* InGa3Se4 in P3m1, -1.5% (0001) biaxial strain, out-of-plane dimension fixed: PBE+D3(BJ) (remark: without LO-TO splitting) highest zone-center phonon 304 cm-1
* RuFe2Pt in P4/mmm: SevenNet-0 (machine-learned potential) (remark: not the ground state; without LO-TO splitting) highest zone-center phonon 271 cm-1
* D022 titanium trialuminide, ε_[110] = -0.8%, uniaxial: DFT-LDA (remark: without LO-TO splitting) highest zone-center phonon 370 cm-1
* GeSi5 in P3m1, at 3 GPa: r2SCAN meta-GGA (remark: without LO-TO splitting) highest zone-center phonon 523 cm-1
* HfMnB in P-62m: MACE-MPA-0 (machine-learned potential) (remark: without LO-TO splitting) highest zone-center phonon 525 cm-1
* Ti2Ta3NbN6 in P-6m2: SevenNet-l3i5 (machine-learned potential) (remark: without LO-TO splitting) highest zone-center phonon 615 cm-1
* Al2GaAs3 in I-4m2, +3% biaxial strain in the (110) plane: PBEsol+D3 (remark: without LO-TO splitting) highest zone-center phonon 384 cm-1
* yttrium monotelluride in P-6m2, (0001) biaxial strain, ε = +0.75%: DFT (PBE) (remark: without LO-TO splitting) highest zone-center phonon 169 cm-1
* Cd2SSe in R3m, (0001) biaxial strain, ε = -2%: SevenNet-l3i5+D3(BJ) (machine-learned potential) (remark: without LO-TO splitting) highest zone-center phonon 268 cm-1
* t-hafnium oxide, +1.6% (001) biaxial strain, out-of-plane dimension fixed: DFT (PBEsol) (remark: without LO-TO splitting) highest zone-center phonon 645 cm-1 [expt.: unstrained HfO2 (P21/c): highest zone-centre phonon 773 cm⁻¹ (Raman scattering)]
* Al6N5As in Pm: PET-OMAD-S (machine-learned potential) (remark: without LO-TO splitting) highest zone-center phonon 749 cm-1
* NbN in Fm-3m: DFT (PBE) (remark: without LO-TO splitting) highest zone-center phonon 378 cm-1
* CaPd5 in P6/mmm, (0001) biaxial strain, ε = -1.6%: SevenNet-0 (machine-learned potential) (remark: without LO-TO splitting) highest zone-center phonon 273 cm-1
* MgCd2SSe2 in Imm2, (001) biaxial strain, ε = -1.2%: DFT (PBE) (remark: without LO-TO splitting) highest zone-center phonon 318 cm-1
* AgIn in P-6m2, +4.5% biaxial strain in the (0001) plane: DFT (PBEsol) (remark: without LO-TO splitting) highest zone-center phonon 152 cm-1
* GaVC2 in P63mc: revPBE (remark: without LO-TO splitting) highest zone-center phonon 843 cm-1
* tetragonal lanthanum oxyfluoride in P4/nmm: DFT (PBEsol) (remark: without LO-TO splitting) highest zone-center phonon 506 cm-1
* Cd2SeTe in R3m, +1% biaxial strain in the (0001) plane: revPBE+D3(BJ) (remark: without LO-TO splitting) highest zone-center phonon 180 cm-1
* indium phosphide, ε_[001] = +2.4%, uniaxial: PET-OMat-S+D3(BJ) (machine-learned potential) (remark: without LO-TO splitting) highest zone-center phonon 296 cm-1 [expt.: InP (F-43m): highest zone-centre phonon 304 cm⁻¹ (at room temperature, by Raman scattering, on a single crystal)]
* GeSb2Se4 in I-4m2: DFT-LDA (remark: without LO-TO splitting) highest zone-center phonon 145 cm-1
* Sn2GaTaO6 in P4/mmm: SevenNet-l3i5 (machine-learned potential) (remark: without LO-TO splitting) highest zone-center phonon 728 cm-1
* Au4PbSiP2As2 in Amm2: PET-OMat-S (machine-learned potential) (remark: without LO-TO splitting) highest zone-center phonon 384 cm-1
* Sn2GeSiO6 in R3: MACE-MPA-0 (machine-learned potential) (remark: without LO-TO splitting) highest zone-center phonon 688 cm-1
* AlB5P6 in P-6m2: PBE+D3(BJ) (remark: without LO-TO splitting) highest zone-center phonon 946 cm-1
* Pt3Zn3Ga2 in Pmm2: PET-OMAD-S (machine-learned potential) (remark: without LO-TO splitting) highest zone-center phonon 229 cm-1
* cuprous oxide in Pn-3m, (110) biaxial strain, ε = +1.6%: PET-MAD-S 1.6 (machine-learned potential) (remark: without LO-TO splitting) highest zone-center phonon 661 cm-1 [expt.: unstrained Cu2O (cuprite, Pn-3m): highest zone-centre phonon 605 cm⁻¹ (single crystal, infrared reflectance with Kramers-Kronig transformation)]
* tetragonal BaTiO3 in P4mm, at 8 GPa: DFT (PBEsol) (remark: without LO-TO splitting) highest zone-center phonon 503 cm-1 [expt.: BaTiO3 (tetragonal perovskite, P4mm) at ambient pressure: highest zone-centre phonon 520 cm⁻¹ (powder, 300 K, Raman spectroscopy)]
* gallium oxide in R3m, lattice fixed to that of Al2O3: DFT (PBE) (remark: without LO-TO splitting) highest zone-center phonon 840 cm-1 [expt.: unstrained Ga2O3 (β, C2/m): highest zone-centre phonon 772 cm⁻¹ (298 K, Ag(10), highest Raman-active mode)]
* InAuO in P4/mmm: SevenNet-0 (machine-learned potential) (remark: doubtful: it relaxed to a cell whose proportions differ from the given one's by over 8%; without LO-TO splitting) highest zone-center phonon 129 cm-1
* Al4P2AsSb in P-42m: DFT-LDA (remark: without LO-TO splitting) highest zone-center phonon 405 cm-1
* neodymium oxytelluride in P-3m1: MACE-MPA-0 (machine-learned potential) (remark: without LO-TO splitting) highest zone-center phonon 352 cm-1
* potassium bismuthate in R-3c: DFT (PBE) (remark: without LO-TO splitting) highest zone-center phonon 571 cm-1